Formula, Space group, System, Functional, Remark, Result, experiment
La8P3Se5, R-3m, "neutral P-on-Se antisite (site 3 of 3), 32-atom cell", r²SCAN, -, average DOS within approximately ±0.4 eV of the Fermi level 0.407 states/eV per atom, -
L12 NbRu3, Pm-3m, -, rev-vdW-DF2, -, average DOS within approximately ±0.4 eV of the Fermi level 1.123 states/eV per atom, -
Fr5HF4, I4/m, "(001) face, 6.1 Å slab", HSE, -, calculated minimum vertical band gap 3.224 eV, -
Ti2Rh, I4/mmm, "potassium dopant on a titanium site, on 1 of 18 sublattice sites", r2SCAN+SOC, doubtful: it includes the strain energy of another functional's geometry, substitutional energy 5.9 eV, -
Föppl-structure LiO, -, -, r2SCANh, -, calculated largest energy gap near the Fermi level 3.955 eV; calculated HOMO-LUMO gap 3.955 eV, "optical gap = 3.0 eV (powder, 295 K, UV/Vis diffuse reflectance)"
ZrSnSe4, Pmn21, "sheet, 3-layer slab", vdW-DF-cx, -, average DOS within approximately ±0.2 eV of the Fermi level 0.288 states/eV per atom, -
LaTi2Ir2, I4/mmm, -, HISS, -, average DOS within approximately ±0.4 eV of the Fermi level 0.758 states/eV per atom, -
In4GaAsSb4, I-4m2, -, GGA-PBEsol, -, bulk elastic modulus 46 GPa, -
IrCuAl6, P4/mmm, "neutral aluminum on the iridium site, 32-site supercell, all Δμ = 0 relative to the elemental phases", r²SCAN, -, formation enthalpy 1.9 eV, -
Ca2La2Ru, P2/m, "iridium dopant on a ruthenium site, on 1 of 6 sublattice sites", r²SCAN, -, substitutional energy -1.1 eV, -
rutile PbO2, -, "lutetium dopant on a lead site, 12.5% Lu substitution", DFT-LDA, doubtful, net spin magnetic moment per cell 0.287 μ_B; largest single-site spin moment (m_max) 0.064 μ_B, -
Ti15PtC10, R3m, -, HSE03, -, average DOS within approximately ±0.4 eV of the Fermi level 0.431 states/eV per atom, -